Bi2Cu2O2SeS in P4mm by DFT-r2SCAN → bulk modulus 88 GPa
Y6Ru5Cu in Cmmm by DFT-r2SCAN → bulk modulus 111 GPa
Mg6In2N in P4/mmm by DFT-r2SCAN → bulk modulus 58 GPa
Ag2MnSbSe4 in Pmn2_1 by r²SCAN+rVV10 → bulk modulus 44 GPa
HoCoGa5 in P4/mmm by DFT-r2SCAN → bulk modulus 99 GPa
Mg5Ga6 in Cmmm by DFT-r2SCAN → bulk modulus 53 GPa
Ba3SrS4 in Cmmm by r²SCAN+rVV10 → bulk modulus 48 GPa
Cu3TiO4 in P2/m by r²SCAN+U → bulk modulus 144 GPa
K2S2 (potassium disulfide) in P-62m by r²SCAN+rVV10 → bulk modulus 22 GPa
La2MoN3 in Immm by DFT-r2SCAN → bulk modulus 154 GPa
RuIr3 in I4/mmm by DFT-r2SCAN → bulk modulus 370 GPa [expt.: Ir0.75Ru0.25 (alloy, Fm-3m): bulk modulus 332 GPa (X-ray diffraction in a diamond anvil cell)]
Cs3TeO4F in P-43m by r²SCAN+rVV10 → bulk modulus 27 GPa